Simulation summary

compound & space group & experiment & functional & mean atomic volume [Å^3/atom] \\
\hline
Tm$_3$Lu$_4$Ir$_2$S$_2$ & #44 & - & DFT (PBE) & 22.7 \\
RbVF$_3$ & #166 & RbVF3 (Pm-3m): volume 14.63 Å³/atom (diffraction) & r2SCAN+rVV10 & 15.1 \\